LiC5O4NH8 (P1): theory against experiment

### Volume
| source | value | notes |
|---|---|---|
| lab | 8.31 Å³/atom | 143 K, diffraction |
| r²SCAN+rVV10 | 8.04 Å³/atom | calculated |
| r²SCAN+D4 | 8.12 Å³/atom | calculated |